First-principles data

When CsCuO (Cmcm, orthorhombic) is calculated with r2SCAN, the formation enthalpy is -1.1 eV atom⁻¹.
We ran r2SCAN on Ba3In2O6 (I4/mmm, tetragonal) and found that its volume per atom is 17 Å^3/atom. Measurements on it find a volume of 17.33 Å³/atom (diffraction).
We ran r2SCAN+rVV10 on CuS (copper(II) sulfide) (F-43m, cubic) and found that its net magnetization is 0.0 Bohr magnetons per atom.
We ran r2SCAN on YSb3Te6 (R3m, rhombohedral) and found that its volumetric mass density is 5.90 g/cc, its energy relative to the most stable decomposition products is 15 meV per atom and its cohesive energy of the solid is 3.04 eV atom⁻¹.
We ran r2SCAN+U on K4CoMo3O12 (P-1) and found that its formation enthalpy is -2.1 eV atom⁻¹.
We ran r2SCAN on MgNi2O4 (I41/amd) and found that its volumetric mass density is 4.93 g/cc, its energy relative to the most stable decomposition products is 29 meV per atom, its cohesive energy of the solid is 4.81 eV atom⁻¹ and its DOS(EF) is 0.03 per eV per atom.
We ran r2SCAN on Y2Co3Al9 (Cmcm, orthorhombic) and found that its volumetric mass density is 4.57 g/cc, its energy relative to the most stable decomposition products is -5 meV per atom, its cohesive energy of the solid is 4.44 eV atom⁻¹ and its DOS(EF) is 0.41 per eV per atom.
When Sc6TeO12 (0001) (R-3, rhombohedral) is calculated with r2SCAN, the ionisation energy is 7.0 eV.
We ran r2SCAN+rVV10 on ZrSiPo (P4/nmm, tetragonal) and found that its volume per atom is 24 Å^3/atom.
We ran r2SCAN on Ti2NbZn (F-43m, cubic) and found that its incompressibility is 121 GPa.
When monoclinic gallium oxide is calculated with HSE06, the theoretical direct band gap is 4.20 eV and the theoretical Eg^SOC is 4.18 eV. Experimentally, it has a smallest direct gap of 4.9 eV (β, ARPES) and a band gap of 4.9 eV (bulk).
We ran r2SCAN on K2LiMnH6 (Fm-3m, cubic) and found that its G is 21 GPa and its Young modulus is 51 GPa.
When Ag3HfTe4 (P-43m, cubic) is calculated with the RPA on a reaction (on r2SCAN's orbitals), the RPA energy released on O2 uptake is 10.48 eV per molecule.
When Pd3B (Pnma) is calculated with isotropic Eliashberg theory in r2SCAN, the Tc (iso. Eliashberg, r2SCAN) is 0.0 K.
When Sr3Mg2Al9 (Immm, orthorhombic) is calculated with r2SCAN, the net magnetization is 0.0 Bohr magnetons per atom.
We ran r2SCAN+rVV10 on Ba3(BO3)P (P6_3/mmc, hexagonal) and found that its theoretical direct band gap is 1.94 eV.
We ran r2SCAN+rVV10 on GaAlTe3 (Cc, monoclinic) and found that its volume per atom is 31 Å^3/atom.
When CuAl2-type Ta2Ni is calculated with the RPA on the bulk modulus (on r2SCAN's orbitals), the random phase approximation (RPA) bulk modulus B is 223 GPa.
We ran r2SCAN on NaCaYCdF8 (213) (I-4m2, tetragonal) and found that its surface energy per unit area is 0.6 J m-2.
We ran PBEsol+DMFT at 600 K with a fixed double counting on Mn4C (Pm-3m, cubic) and found that its magnetic-ion character at the poorer band edge in DMFT, set to 0 if gapless or if a wide band determines the gap is 0.00 %.
When ScPt2B (11-21) (P6_222, hexagonal) is calculated with r2SCAN, the surface energy per unit area is 1.9 J m-2.
When LaCuNb2O7 (P4/mmm) is calculated with r2SCAN, the volumetric mass density is 4.72 g/cc, the energy relative to the most stable decomposition products is 59 meV per atom and the cohesive energy of the solid is 6.49 eV atom⁻¹.
When the (110) surface of FeAl (iron monoaluminide) (P4/mmm, tetragonal) is calculated with r2SCAN, the E_vac − EF is 4.6 eV.
When the (11-26) surface of ZnInSbSe (R3m) is calculated with r2SCAN+rVV10, the surface energy per unit area is 0.5 J m-2.
When Sn2Te3 (R-3m) is calculated with r2SCAN+rVV10, the G is 9 GPa and the Young modulus is 24 GPa.
When Sc6Co2Ge (Immm, orthorhombic) is calculated with PBEsol+DMFT at 600 K with a fixed double counting, paramagnetic, the DMFT gap in the paramagnetic phase is 0.0 eV, the mass renormalisation factor within DMFT is 1.00, the DMFT-calculated electronic heat capacity coefficient per f.u. is 10.9 mJ/(mol K²), the maximum DMFT instantaneous local moment √⟨m_z²⟩ is 1.40 Bohr magnetons and the largest PM-state long-lived site magnetic moment along one axis calculated with DMFT is 0.10 Bohr magnetons.
We ran r2SCAN+rVV10 on KCu2TaSe4 (Ama2) and found that its theoretical bandgap is 1.8 eV.
When KNaZn3O4 (Cm, monoclinic) is calculated with HSE06, the theoretical direct band gap is 2.86 eV.
When TbTiSi (P4/nmm, tetragonal) is calculated with r2SCAN (remark: 4f moments left out), the net magnetization is 0.1 Bohr magnetons per atom.
We ran r2SCAN+U on Cs2Mo3O10 (C2/c, monoclinic) and found that its volumetric mass density is 4.04 g/cc and its energy relative to the most stable decomposition products is -9 meV per atom.
We ran r2SCAN on Ni3Cu (I4/mmm, tetragonal) and found that its volume per atom is 11 Å^3/atom.
We ran r2SCAN on Sr2TiRuO6 (P4/mmm, tetragonal) and found that its incompressibility is 192 GPa.